Task: estimate the PBE result for RhCu in P63/mmc (on the lattice of CoCu).
Answer: basal-plane resistivity scaling figure of merit (ρ$_{0λ}$) 4.506 10⁻¹⁶ Ω m² and ρλ along the c-axis 7.117 10⁻¹⁶ Ω m²

Task: estimate the PBEsol result for monoclinic barium bismuth oxide in No. 12 (+1% biaxial strain in the (100) plane).
Answer: electronic density of states near the Fermi level (within about 0.2 eV) 0.039 states/eV per atom

Q: What does PBEsol give for monoclinic ordered Sc$_{0.75}$In$_{0.25}$N in No. 15?
A: The formation energy per atom is -1.48 eV atom⁻¹.

Task: estimate the MS2 result for rock salt indium mononitride in No. 225 (-2.25% biaxial strain in the (001) plane).
Answer: strain energy 17.18 meV per atom and mean in-plane stress σ$_{∥}$ (positive = tensile) -9.453 GPa

Q: What does GFN1-xTB (tight binding) give for 2H-tungsten(IV) selenide?
A: The mean atomic volume is 18.9 Å^3/atom.
Measurements on it find a volume of 20.15 Å³/atom (diffraction).

Q: What does PBE give for monoclinic ScGaAl$_{2}$N$_{4}$ in No. 6 (-0.8% biaxial strain in the (001) plane)?
A: The strain energy is 1.485 meV per atom and the mean in-plane stress σ$_{∥}$ (positive = tensile) is -2.409 GPa.

Q: What does PBE give for CaCu5-type LaCo$_{5}$ (+1.5% biaxial strain in the (0001) plane)?
A: The electronic density of states near the Fermi level (within about 0.2 eV) is 1.713 states/eV per atom, the degree of spin polarisation around E$_{F}$ is -81.16 %, the largest atomic spin magnetic moment is 1.536 Bohr magnetons, the strain energy is 2.948 meV per atom and the mean in-plane stress σ$_{∥}$ (positive = tensile) is 1.963 GPa.
Experimentally, unstrained LaCo5 (P6/mmm) has an ordered moment of 1.76 μB (for Co, 293 K, time-of-flight neutron powder diffraction).

Task: estimate the PBE+U result for hexagonal Cs$_{3}$K$_{3}$CoO$_{4}$ in No. 186.
Answer: largest atomic spin magnetic moment 2.610 Bohr magnetons

Q: What does r2SCAN+rVV10 give for monoclinic CdSnGe$_{2}$O$_{7}$ in No. 5 (-2.4% biaxial strain in the (001) plane, other dimensions held)?
A: The directionally averaged hole effective mass (harmonic mean) is 2.227 m_e, the strain energy is 15.45 meV per atom and the mean in-plane stress σ$_{∥}$ (positive = tensile) is -7.660 GPa.

Task: estimate the PBEsol result for tetragonal Sr$_{2}$TiNbO$_{6}$ in No. 123 (+1.5% biaxial strain in the (001) plane).
Answer: mean atomic volume 12.7 Å^3/atom

Task: estimate the PBE result for monoclinic TiPt$_{2}$CoSi$_{4}$ in No. 6 (-1.5% uniaxial strain along [010]).
Answer: d$_{max}$ from Co to its first coordination shell 2.448 angstrom and average strain perpendicular to the loading direction 0.533 %

Task: estimate the LDA result for Sr2SiCO6 in R32.
Answer: computed E$_{gap}$ 3.14 eV